tetragonal ZrSb4O8 (P-4b2, no. 117)
functional: r2SCAN+rVV10
E_form: -1.9 eV per atom

orthorhombic Ag3TaS4 (Pmn21, no. 31)
functional: r2SCAN+rVV10
E_form: -0.5 eV per atom

MnIrAl4 (Pmmm)
functional: r²SCAN
E_form: -0.5 eV per atom

hexagonal tin monoxide (P63mc, no. 186)
functional: r²SCAN
E_form: -1.0 eV per atom
observed: SnO (P4/nmm): formation enthalpy -285.8 kJ/mol (298 K)

monoclinic Hf2ZrO6 (C2/m, no. 12)
functional: r2SCAN0
E_form: -3.8 eV per atom

monoclinic ordered Cd0.5Zn1.5Ni2PdPtO8 (C2, no. 5)
functional: r2SCAN+U
E_form: -1.1 eV per atom

cubic Ba3Al7Si16 (P-43n, no. 218)
functional: r²SCAN
E_form: -0.1 eV per atom

monoclinic SrMo2O7 (C2/c, no. 15)
functional: r²SCAN
E_form: -2.4 eV per atom

rhombohedral Ba2Nd7P6 (R-3m, no. 166)
functional: PBEsol
E_form: -1.2 eV per atom

tetragonal Co8Pt (I4/mmm, no. 139)
functional: r²SCAN
E_form: 0.0 eV per atom

monoclinic BaMg2Si2O7 (C2/c, no. 15)
functional: r²SCAN
E_form: -3.1 eV per atom

orthorhombic CaPd3O6 (Cmmm, no. 65)
functional: HSE06
E_form: -1.0 eV per atom

trigonal HfTi2C3 (P-3m1, no. 164)
functional: r²SCAN
E_form: -1.0 eV per atom

tetragonal Ru3OsGa4Al4 (P4mm, no. 99)
functional: r²SCAN
E_form: -0.5 eV per atom

Cs7Tl6In5 (R3c)
functional: r2SCAN+rVV10
E_form: -0.2 eV per atom

TlSbO2 (P2/c)
functional: r²SCAN
E_form: -1.2 eV per atom

tetragonal Ag2MgGeO4 (I-4, no. 82)
functional: r²SCAN
E_form: -1.5 eV per atom

BaZn4Se5 (P-4m2)
functional: r2SCAN+rVV10
E_form: -1.1 eV per atom

trigonal lithium calcium phosphate (P31c, no. 159)
functional: r²SCAN
E_form: -2.9 eV per atom

monoclinic BaS9 (C2, no. 5)
functional: r²SCAN
E_form: -0.5 eV per atom

hexagonal Hf2Fe3Co (P63/mmc, no. 194)
functional: r²SCAN
E_form: -0.3 eV per atom

tetragonal BaBe11As2P6 (I-4m2, no. 119)
functional: r2SCAN+rVV10
E_form: -0.4 eV per atom

trigonal LiThAgAsP (P3m1, no. 156), without spin polarization
functional: HSEsol
E_form: -1.0 eV per atom

MoAlSi (P3212)
functional: r²SCAN
E_form: -0.4 eV per atom

monoclinic ordered Na2Sn0.5Ge0.5BrCl3 (Cm, no. 8)
functional: r2SCAN+rVV10
E_form: -1.6 eV per atom

monoclinic LiAsSe2 (P21/c, no. 14)
functional: r2SCAN+rVV10
E_form: -0.6 eV per atom

tetragonal NiAlSi (P42/mmc, no. 131)
functional: r²SCAN
E_form: -0.5 eV per atom

orthorhombic Sc2TeS2 (Immm, no. 71)
functional: r2SCAN+rVV10
E_form: -1.9 eV per atom

CsRbMgGeTe4 (I-4)
functional: r2SCAN+rVV10
E_form: -0.8 eV per atom

pyrochlore lanthanum stannate
functional: r²SCAN
E_form: -2.8 eV per atom
observed: formation enthalpy -3091 kJ/mol (drop solution calorimetry with the oxides' enthalpies)

hexagonal TaMn2 (P63/mmc, no. 194)
functional: r²SCAN
E_form: -0.1 eV per atom
observed: formation enthalpy -43.51 kJ/mol (C14 Laves, MgZn2-type, high-temperature direct synthesis calorimetry)

trirutile Ta2VO6
functional: r2SCAN+U+rVV10
E_form: -3.0 eV per atom